Simulation summary

DFT (LDA) predicts that the (010) face of AgOF [C2/m] (4.8 Å slab) has a computed band gap of 0.20 eV.

DFT-HSE06 gives CrMoPt2Ni12 [Cmmm] a computed band gap of 0.00 eV.

DFT-HSE06 predicts that the (010) surface of CrNiP [Pnma] (7.0 Å film) (remark: not the ground state) has a computed band gap of 0.00 eV.

DFT-PBEsol predicts that Mg2PbMnO6 [R3] has a computed band gap of 0.92 eV.

GW (G0W0 from r2SCAN) gives a 2D slab of ordered GeS$_{0.5}$Se$_{0.5}$ [P2$_1$/c] (2 monolayers) a computed band gap of 2.03 eV. When bulk GeS0.5Se0.5 (alloy, Pnma) is measured, the band gap is 1.38 eV (polarised absorption and photoreflectance).

HSEsol gives ordered CdAs$_{0.75}$P$_{1.25}$ [P1] a computed band gap of 1.90 eV.

HSE03 predicts that the (11$\bar{2}$0) face of MgCd$_3$S$_2$Se$_2$ [R3m] (4.2 Å slab) has a computed band gap of 3.01 eV.

BLYP predicts that the (101) face of Nb$_2$Co$_2$In [P4/mbm] (4.2 Å slab) has a computed band gap of 0.00 eV.

DFT-r2SCAN predicts that Mn$_4$Co$_3$Ni [I4/mmm] has a computed band gap of 0.00 eV.

DFT-HSE06 predicts that the (001) face of Ag$_2$Cu$_5$ [I4/mmm] (11.9 Å slab) has a computed band gap of 0.00 eV.

DFT-HSE06 gives the (100) face of WCo$_3$ [I4/mmm] (3.6 Å slab) a computed band gap of 0.00 eV.

HSE06+D3 gives W$_3$Se$_5$Te [Cm] a computed band gap of 1.47 eV.